We ran DFT-r2SCAN on AlCd3Pt4 (No. 139) (lattice parameters set to Pt4Zn3Al values) and found that its elastic stiffness coefficient c33 is 417.1 GPa, its elastic stiffness coefficient c44 is 143.7 GPa, its ν (Hill average) is 0.363, its polycrystalline longitudinal elastic wave velocity vl is 5.310 km/s, its polycrystalline transverse sound velocity is 2.461 km/s and its Debye temperature (elastic) is 340.9 K.
We ran DFT-r2SCAN on Al3PtIr2 (No. 123) and found that its elastic stiffness coefficient c33 is 269.8 GPa, its elastic stiffness coefficient c44 is 111.9 GPa, its ν (Hill average) is 0.312, its polycrystalline longitudinal elastic wave velocity vl is 5.259 km/s, its polycrystalline transverse sound velocity is 2.748 km/s and its Debye temperature (elastic) is 381.5 K.
We ran DFT-r2SCAN on Al4NiCo5Ti2 (No. 139) and found that its elastic stiffness coefficient c33 is 280.1 GPa, its elastic stiffness coefficient c44 is 119.9 GPa, its ν (Hill average) is 0.326, its polycrystalline longitudinal elastic wave velocity vl is 6.738 km/s, its polycrystalline transverse sound velocity is 3.427 km/s and its Debye temperature (elastic) is 500.5 K.
When Al2MoNb3C2 (No. 156) is calculated with DFT-PBEsol, the elastic stiffness coefficient c33 is 303.6 GPa, the elastic stiffness coefficient c44 is 151.2 GPa, the ν (Hill average) is 0.231, the polycrystalline longitudinal elastic wave velocity vl is 7.226 km/s, the polycrystalline transverse sound velocity is 4.274 km/s and the Debye temperature (elastic) is 584.9 K.
When Hf4Mo3 (R-3m) (on the lattice of Nb4Mo3) is calculated with DFT-PBEsol, the elastic stiffness coefficient c33 is 277.9 GPa, the elastic stiffness coefficient c44 is 55.21 GPa, the ν (Hill average) is 0.396, the polycrystalline longitudinal elastic wave velocity vl is 4.519 km/s, the polycrystalline transverse sound velocity is 1.879 km/s and the Debye temperature (elastic) is 249.0 K.
When Ni2TaAl (No. 123) is calculated with DFT-PBEsol, the elastic stiffness coefficient c33 is 281.7 GPa, the elastic stiffness coefficient c44 is 133.6 GPa, the ν (Hill average) is 0.317, the polycrystalline longitudinal elastic wave velocity vl is 5.421 km/s, the polycrystalline transverse sound velocity is 2.806 km/s and the Debye temperature (elastic) is 400.3 K. Experimentally, Ni2TaAl (Fm-3m) has a Debye temperature of 299 K (calorimetric, low-temperature specific heat).
We ran DFT-HSE06 on HfZn2SiO6 (No. 146) (remark: doubtful: two programs disagree under PBEsol) and found that its elastic stiffness coefficient c33 is 296.8 GPa, its ν (Hill average) is 0.287 and its polycrystalline longitudinal elastic wave velocity vl is 7.241 km/s.
We ran DFT-r2SCAN on Au2Ni6La4SiGe7 (No. 121) and found that its elastic stiffness coefficient c33 is 187.9 GPa, its elastic stiffness coefficient c44 is 69.35 GPa, its ν (Hill average) is 0.296, its polycrystalline longitudinal elastic wave velocity vl is 4.756 km/s, its polycrystalline transverse sound velocity is 2.561 km/s and its Debye temperature (elastic) is 326.0 K.
We ran DFT-PBEsol on SnZrBa2O6 (No. 123) and found that its elastic stiffness coefficient c33 is 308.2 GPa, its elastic stiffness coefficient c44 is 88.88 GPa, its ν (Hill average) is 0.245, its polycrystalline longitudinal elastic wave velocity vl is 6.529 km/s, its polycrystalline transverse sound velocity is 3.793 km/s and its Debye temperature (elastic) is 515.8 K.
When TiRu4Ta3 (No. 139) is calculated with DFT-PBEsol, the elastic stiffness coefficient c33 is 353.8 GPa, the elastic stiffness coefficient c44 is 91.90 GPa, the ν (Hill average) is 0.342, the polycrystalline longitudinal elastic wave velocity vl is 5.342 km/s, the polycrystalline transverse sound velocity is 2.617 km/s and the Debye temperature (elastic) is 353.6 K.
When In5CuS4Se4 (No. 111) is calculated with DFT-r2SCAN, the elastic stiffness coefficient c33 is 49.23 GPa, the elastic stiffness coefficient c44 is 24.59 GPa, the ν (Hill average) is 0.281, the polycrystalline longitudinal elastic wave velocity vl is 3.536 km/s, the polycrystalline transverse sound velocity is 1.951 km/s and the Debye temperature (elastic) is 217.3 K.
We ran DFT-HSE06 on BiBa2Br (No. 166) and found that its elastic stiffness coefficient c33 is 23.48 GPa, its elastic stiffness coefficient c44 is 12.49 GPa, its ν (Hill average) is 0.259, its polycrystalline longitudinal elastic wave velocity vl is 2.569 km/s, its polycrystalline transverse sound velocity is 1.465 km/s and its Debye temperature (elastic) is 137.5 K.
We ran DFT-r2SCAN on Nb2WTaSi4As4 (No. 107) and found that its elastic stiffness coefficient c33 is 343.6 GPa, its elastic stiffness coefficient c44 is 108.3 GPa, its ν (Hill average) is 0.224, its polycrystalline longitudinal elastic wave velocity vl is 6.220 km/s, its polycrystalline transverse sound velocity is 3.711 km/s and its Debye temperature (elastic) is 486.0 K.
When Cd3Mg2Te5 (No. 119) is calculated with DFT-HSE06, the elastic stiffness coefficient c33 is 49.36 GPa, the elastic stiffness coefficient c44 is 19.59 GPa, the ν (Hill average) is 0.336, the polycrystalline longitudinal elastic wave velocity vl is 3.423 km/s, the polycrystalline transverse sound velocity is 1.703 km/s and the Debye temperature (elastic) is 174.5 K.
We ran DFT-PBEsol on AgSc2CSn (No. 123) (lattice parameters set to MgSc2CSn values) and found that its elastic stiffness coefficient c33 is 184.2 GPa, its elastic stiffness coefficient c44 is 49.07 GPa, its ν (Hill average) is 0.259, its polycrystalline longitudinal elastic wave velocity vl is 5.364 km/s, its polycrystalline transverse sound velocity is 3.058 km/s and its Debye temperature (elastic) is 388.2 K.
When GaPd4Pt4 (No. 139) (lattice parameters set to Pt4Ni4Ga values) is calculated with DFT-PBEsol, the elastic stiffness coefficient c33 is 547.3 GPa, the elastic stiffness coefficient c44 is 175.5 GPa, the ν (Hill average) is 0.376, the polycrystalline longitudinal elastic wave velocity vl is 5.766 km/s, the polycrystalline transverse sound velocity is 2.568 km/s and the Debye temperature (elastic) is 368.7 K.
We ran HSE12s on Sr2Zn2GeSn (No. 187) and found that its elastic stiffness coefficient c33 is 55.10 GPa, its elastic stiffness coefficient c44 is 31.34 GPa, its ν (Hill average) is 0.183, its polycrystalline longitudinal elastic wave velocity vl is 4.188 km/s, its polycrystalline transverse sound velocity is 2.608 km/s and its Debye temperature (elastic) is 285.7 K.
We ran HISS on Sc4Sb2PSe (No. 123) (lattice parameters set to Sc4As2PSe values) and found that its elastic stiffness coefficient c33 is 315.6 GPa, its elastic stiffness coefficient c44 is 45.62 GPa, its ν (Hill average) is 0.271, its polycrystalline longitudinal elastic wave velocity vl is 6.397 km/s, its polycrystalline transverse sound velocity is 3.585 km/s and its Debye temperature (elastic) is 439.2 K.
When Sr2NI (No. 166) is calculated with DFT-r2SCAN, the elastic stiffness coefficient c33 is 84.47 GPa, the elastic stiffness coefficient c44 is 25.59 GPa, the ν (Hill average) is 0.246, the polycrystalline longitudinal elastic wave velocity vl is 4.147 km/s, the polycrystalline transverse sound velocity is 2.406 km/s and the Debye temperature (elastic) is 264.9 K.
When PdSrF6 (No. 148) is calculated with DFT-r2SCAN, the elastic stiffness coefficient c33 is 43.42 GPa, the elastic stiffness coefficient c44 is 20.73 GPa, the ν (Hill average) is 0.342, the polycrystalline longitudinal elastic wave velocity vl is 2.832 km/s, the polycrystalline transverse sound velocity is 1.386 km/s and the Debye temperature (elastic) is 187.8 K.
We ran DFT-r2SCAN on V2CrCo9 (P4/mmm) and found that its elastic stiffness coefficient c33 is 443.0 GPa, its elastic stiffness coefficient c44 is 219.7 GPa, its ν (Hill average) is 0.245, its polycrystalline longitudinal elastic wave velocity vl is 7.503 km/s, its polycrystalline transverse sound velocity is 4.362 km/s and its Debye temperature (elastic) is 660.2 K.
When Zn2Ru4HfGe (No. 123) is calculated with DFT-r2SCAN, the elastic stiffness coefficient c33 is 316.8 GPa, the elastic stiffness coefficient c44 is 118.6 GPa, the ν (Hill average) is 0.303, the polycrystalline longitudinal elastic wave velocity vl is 5.478 km/s, the polycrystalline transverse sound velocity is 2.913 km/s and the Debye temperature (elastic) is 399.9 K.
When SnCdN2 (No. 141) is calculated with DFT-PBEsol, the elastic stiffness coefficient c33 is 179.7 GPa, the elastic stiffness coefficient c44 is 89.27 GPa, the ν (Hill average) is 0.292, the polycrystalline longitudinal elastic wave velocity vl is 5.467 km/s, the polycrystalline transverse sound velocity is 2.964 km/s and the Debye temperature (elastic) is 419.9 K.
We ran rVV10 on WNbS3Se (No. 156) and found that its elastic stiffness coefficient c33 is 60.87 GPa, its elastic stiffness coefficient c44 is 8.01 GPa and its ν (Hill average) is 0.286.
We ran DFT-r2SCAN on GaYCl6 (No. 148) and found that its elastic stiffness coefficient c33 is 66.30 GPa, its elastic stiffness coefficient c44 is 29.77 GPa, its ν (Hill average) is 0.216, its polycrystalline longitudinal elastic wave velocity vl is 4.237 km/s, its polycrystalline transverse sound velocity is 2.549 km/s and its Debye temperature (elastic) is 289.3 K.
When Ti4Si2CN (P-3m1) is calculated with DFT-r2SCAN, the elastic stiffness coefficient c33 is 359.6 GPa, the elastic stiffness coefficient c44 is 159.3 GPa, the ν (Hill average) is 0.217, the polycrystalline longitudinal elastic wave velocity vl is 8.818 km/s, the polycrystalline transverse sound velocity is 5.298 km/s and the Debye temperature (elastic) is 750.8 K.
We ran DFT-r2SCAN on ZrSn2O4 (No. 135) and found that its elastic stiffness coefficient c33 is 176.9 GPa, its elastic stiffness coefficient c44 is 25.81 GPa and its ν (Hill average) is 0.359.
When Pd2HfO6 (No. 162) is calculated with DFT-HSE06, the elastic stiffness coefficient c33 is 265.3 GPa, the elastic stiffness coefficient c44 is 152.2 GPa, the ν (Hill average) is 0.299, the polycrystalline longitudinal elastic wave velocity vl is 6.824 km/s, the polycrystalline transverse sound velocity is 3.651 km/s and the Debye temperature (elastic) is 546.1 K.
When Nb6CuP2 (P-62m) is calculated with DFT-PBEsol, the elastic stiffness coefficient c33 is 298.1 GPa, the elastic stiffness coefficient c44 is 93.22 GPa, the ν (Hill average) is 0.379, the polycrystalline longitudinal elastic wave velocity vl is 5.908 km/s, the polycrystalline transverse sound velocity is 2.606 km/s and the Debye temperature (elastic) is 350.1 K.
When Rb2CdGeO4 (I-4) is calculated with DFT-PBEsol, the elastic stiffness coefficient c33 is 46.08 GPa, the elastic stiffness coefficient c44 is 24.02 GPa, the ν (Hill average) is 0.350, the polycrystalline longitudinal elastic wave velocity vl is 3.895 km/s, the polycrystalline transverse sound velocity is 1.872 km/s and the Debye temperature (elastic) is 240.3 K.
We ran r2SCAN+D3(BJ) on beta-InSe (P63/mmc) (started as P63/mmc) and found that its elastic stiffness coefficient c33 is 33.09 GPa, its elastic stiffness coefficient c44 is 8.48 GPa and its ν (Hill average) is 0.268.
When Ca2Cu3Ga (R-3m) is calculated with DFT-r2SCAN, the elastic stiffness coefficient c33 is 114.8 GPa, the elastic stiffness coefficient c44 is 24.59 GPa, the ν (Hill average) is 0.303, the polycrystalline longitudinal elastic wave velocity vl is 4.573 km/s, the polycrystalline transverse sound velocity is 2.429 km/s and the Debye temperature (elastic) is 309.9 K.